First-principles data

## BaSrTi2O6 (space group Pm)
HSE06 results
theoretical direct band gap: 3.724 eV
experiment: BaSrTi2O6 (alloy, Pm-3m): smallest direct gap = 3.96 eV (film, optical transmittance)

## KLaSiS4 (space group P21/m), -1.5% uniaxial strain along [100]
r²SCAN results
theoretical direct band gap: 3.191 eV